First-principles data

| formula | symmetry | case | theory | remark | largest spin moment on one atom [μB] | experiment |
|---|---|---|---|---|---|---|
| CaFeOSe | No. 4 | - | AM05 | - | 3.190 | CaFeOSe (Cmc21): ordered moment = 3.52 μB (for Fe, 5 K, powder neutron diffraction) |
| BaMnAs2O8 | No. 12 | - | r2SCAN+rVV10 | not the ground state | 2.579 | - |
| chromium antimony trisulfide (CrSbS3) | No. 62 | (001) slab, 6.3 Å slab | HSE12 | - | 3.021 | - |
| (010) Ti2VO6 surface | No. 58 | 9.9 Å slab | hybrid DFT (HSE06) | - | 0.779 | - |
| BaFe2F8 | No. 5 | - | vdW-DF2 | - | 4.035 | - |
| CuCrGeS4 | No. 12 | - | SCAN+rVV10 | - | 2.816 | - |
| BaNi2P2O8 | R-3 | - | GAM | - | 1.570 | ordered moment = 2 μB (for Ni, 4.2 K, neutron diffraction) |
| CaV2O6 | C2/m | C substituting for O (site 3 of 3), 1 in 18 | AM05 | doubtful: differences from other cells or methods may come from unequal k-meshes, smearings or other settings | 0.756 | - |
| Cs2OsO2F4 | No. 139 | N_{O} defect, substitution level 1/8 | hybrid DFT (HSE06) | doubtful: the result may have an error that comes from the set-up or the analysis | 0.461 | - |
| Rb4Cl3Br | I4/mmm | S substituting for Cl (site 1 of 2), 1 in 15 | MS1 | doubtful: differences from other cells or methods may come from unequal k-meshes, smearings or other settings | 0.519 | - |
| Mg2VI6 | No. 162 | - | r2SCAN+D3(BJ) | - | 2.780 | - |
| CrGaF4 | No. 15 | - | DFT (LDA) | - | 2.978 | - |
| NiAgF2 | R-3m | (11-20) surface, 7.3 Å film | hybrid DFT (HSE06) | - | 1.788 | - |
| SrMn2Ge2 | Fmmm | - | optB86b-vdW | doubtful: the result may owe much to the strain of another method's geometry | 3.251 | - |
| Ba2VO4 | No. 139 | - | r2SCAN+rVV10 | - | 0.846 | - |
| chalcopyrite AgInS2 | I-42d | Mo substituting for Ag, 1 in 8 | mTASK | - | 0.304 | - |